First-principles data

Formula & Symmetry & System & Theory & Volume per atom [A^3/atom] & experiment \\
\hline
TiRh$_5$ & Cmmm & uniaxial [001] strain of -2% & PET-MAD-S 1.6 (machine-learned potential) & 14 & - \\
Ni$_3$Sb & Pm$\bar{3}$m & - & HSE06 hybrid DFT & 12 & Ni3Sb (Pmmn): volume 13.02 Å³/atom (diffraction) \\
ordered Mg$_{0.5}$Zn$_{0.5}$O & R3m & (0001) in-plane biaxial strain of -1% & rigid-ion Morse (force field) & 12 & - \\
CuAuIn & Imma & - & DFT (PBEsol) & 19 & - \\
ordered Sn$_{0.125}$Ge$_{0.625}$Si$_{0.25}$ & Cmm2 & (001) in-plane biaxial strain of +4.5% & PET-OMat-S (machine-learned potential) & 26 & - \\
CaHfN$_2$ & P4/nmm & - & optB88-vdW & 16 & - \\
HfV$_3$Al$_2$C$_2$ & P3m1 & - & mBEEF & 13 & - \\
Ca$_2$SnTe$_3$ & Immm & - & DFT (PBEsol) & 32 & - \\